Calculated properties

According to PET-MAD-S 1.6 (machine-learned potential), SiGe in No. 38 (strained +4.5% in shear between [100] and [001]) (remark: without LO-TO splitting) has a highest-frequency Γ mode without LO–TO splitting of 483 cm-1. When Si0.5Ge0.5 (diamond-type random alloy, Fd-3m) is measured, the highest zone-centre phonon is 490 cm⁻¹ (film, 300 K, Raman scattering). According to DFT-HSE06, CuSn intermetallic in No. 11 (remark: without LO-TO splitting) has a highest-frequency Γ mode without LO–TO splitting of 194 cm-1. According to DFT-PBEsol, KIBr2 in P63/mmc (remark: without LO-TO splitting) has a highest-frequency Γ mode without LO–TO splitting of 208 cm-1. At the DFT-PBEsol level, Mn2B in I4/mcm (at 8 GPa) (remark: without LO-TO splitting) shows a highest-frequency Γ mode without LO–TO splitting of 660 cm-1. At the DFT-PBEsol level, AlAgSiSe₄ in No. 82 (remark: without LO-TO splitting) shows a highest-frequency Γ mode without LO–TO splitting of 419 cm-1. At the HSE03+SOC level, CsSnFBr2 in P21/m (remark: without LO-TO splitting) shows a highest-frequency Γ mode without LO–TO splitting of 447 cm-1. According to DFT-PBEsol, Mg3N2 in P63/mmc (remark: without LO-TO splitting) has a highest-frequency Γ mode without LO–TO splitting of 669 cm-1. At the r²SCAN+D4 level, RbMgTlF₄ (rubidium magnesium thallium fluoride) in No. 107 (+2.4% biaxial strain in (001), no Poisson relaxation) (remark: without LO-TO splitting) shows a highest-frequency Γ mode without LO–TO splitting of 463 cm-1.